DFT results

Compound	Space group	System	measured	Functional	Remark	Result
Hf3Rh2In3	P31m	Ga at the In position, 1 out of 18	-	PBEsol	-	D(E) averaged from about 0.4 eV below to about 0.4 eV above EF 0.461 states/eV per atom
SrMgZn2Ge2	P-3m1	(11-20) surface, thickness t = 10.7 Å	-	HSE12s	-	electron work function 3.6 eV
A15 Nb3Pt	Pm-3n	Pb at the Nb position, x_Pb = 8.33%	-	r2SCAN+SOC	-	D(E) averaged from about 0.4 eV below to about 0.4 eV above EF 0.817 states/eV per atom
Rh2NiGe	Fm-3m	(110) surface, 8.3 Å film	-	HSE06	-	electron work function 4.6 eV
TaAt4	C2/m	-	-	TPSSh	-	calculated widest gap in the density of states around EF 0.614 eV; calculated E_LUMO − E_HOMO 0.614 eV
Sc5SbTe4	I4/m	neutral vacancy on the Te sublattice, pure-element reservoirs, 30-atom supercell	-	PET-MAD-S 1.6 (machine-learned potential)	-	E_form 3.2 eV
Na4GaI5	C2/m	-	-	PBEsol	-	cell volume per atom 33 Å^3/atom
Nb12Al3Sn	Pmmm	neutral vacancy on the Nb sublattice (site 5 of 5), pure-element reservoirs, 32-atom supercell	-	PBEsol	-	E_form 2.3 eV
Zr2PtGe	P21/m	-	-	r2SCAN+SOC	-	cell volume per atom 19 Å^3/atom
BaCu6SeTe6	P2	Bi substituting for Te (site 2 of 4), 1 in 12	-	HSE06	doubtful: it includes the strain energy of another functional's geometry	substitution energy 1.2 eV
MnRhCoZn	F-43m	-	-	LDA	-	magnetic moment per atom 0.8 μB/atom
HfZr2TiN4	P4mm	Nb at the Zr position (site 1 of 2), 1 out of 8	-	r2SCAN+D3(BJ)+SOC	-	D(E) averaged from about 0.4 eV below to about 0.4 eV above EF 0.357 states/eV per atom
Lu2O3	R-3c	(0001) surface, thickness t = 9.8 Å	-	HISS	-	E_vac − E_VBM 4.8 eV
Sc4Au2AgGa	R-3m	(11-20) surface, thickness t = 9.5 Å	-	HSE06	doubtful: it includes the strain energy of another functional's geometry	γ_surf 1.2 J/m²
Co3Si	Fm-3m	neutral Si vacancy, 32-atom cell	-	PBEsol+DMFT	-	largest long-lived d-shell local moment in the paramagnetic state 1.519 μ_B; largest instantaneous d-electron local moment 1.818 μ_B
In4P3Sb	P1	neutral P vacancy (site 1 of 3), 32-atom cell	-	PBEsol	doubtful: the moment doesn't fit the electron count, so bands are partly filled on this k-mesh	total spin moment per cell 0.512 μ_B; largest atomic spin magnetic moment 0.045 μ_B
Al2Ga3N3As2	C2	-	-	vdW-DF-cx	doubtful: it includes the strain energy of another functional's geometry	mixing enthalpy with respect to C2 Ga5N3As2 and C2 Al5N3As2 21.17 meV per atom
Zr2CSi	Pmn21	(100) surface, thickness t = 4.8 Å	-	PBEsol	-	D(E) averaged from about 0.2 eV below to about 0.2 eV above EF 0.682 states/eV per atom
V6IrAl	Pm-3	Ag at the Ir position, 1 out of 4	-	r2SCAN+SOC	-	substitution energy 3.5 eV
wollastonite-type CaGeO3	-	Si at the Ge position (site 2 of 3), 1 out of 6	-	HSE06	-	calculated widest gap in the density of states around EF 5.474 eV; calculated E_LUMO − E_HOMO 5.474 eV
Sb3Se4	C2/m	-	-	LDA	doubtful: the cells may differ in a second way, such as a distortion that only some of them made, so their differences needn't come from the stated change	D(E) averaged from about 0.2 eV below to about 0.2 eV above EF 0.290 states/eV per atom
tetragonal Pt2Si	-	Re at the Si position, 1 out of 8	-	PBEsol	-	length of lattice vector a 3.915 Å; unit-cell parameter c 6.118 Å; avg. dopant–NN distance (8 neighbors) 2.581 Å; change in cell volume per atom 2.202 %
BaIr2In5	Immm	-	-	PET-MAD-S 1.6 (machine-learned potential)	-	cell volume per atom 24 Å^3/atom
SrCrMn2F8	Cmmm	-	-	LDA	not the ground state	magnetic moment per atom 1.2 μB/atom
La2Ni2SbP	P-6m2	Au at the Ni position (next to 3 Sb), 1 out of 8	-	PBEsol	-	D(E) averaged from about 0.4 eV below to about 0.4 eV above EF 0.614 states/eV per atom
NaIBr3	P-1	(100) surface, 11.1 Å film	-	WC	-	calculated E_gap 1.3 eV
LaPtBi	P63mc	-	-	PBEsol	-	incompressibility 84 GPa
ZnGeN2	R3m	(11-20) surface, 6.4 Å film	bulk ZnGeN2 (Pna21): band gap 3.2 eV (powder, diffuse reflectance at room temperature)	LDA	-	calculated E_gap 0.7 eV
YNiSi	I41md	Co at the Ni position, 1 out of 10	-	PET-OMat-S (machine-learned potential)	-	substitution energy 0.4 eV
Sc6IrSb2	P-62m	(10-10) surface, thickness t = 19.8 Å	-	r²SCAN	-	mean NN distance 2.827 Å; vertical distance between the film's topmost and bottommost nuclei 17.98 Å; minimum distance between any two atoms 2.613 Å
Nb2MoGe6	C222	(001) surface, thickness t = 20.1 Å	-	LDA	doubtful: it includes the strain energy of another functional's geometry	γ_surf 1.9 J/m²
ScRhGe	Pnma	(010) surface, thickness t = 6.2 Å	-	HSE06	doubtful: it includes the strain energy of another functional's geometry	γ_surf 1.8 J/m²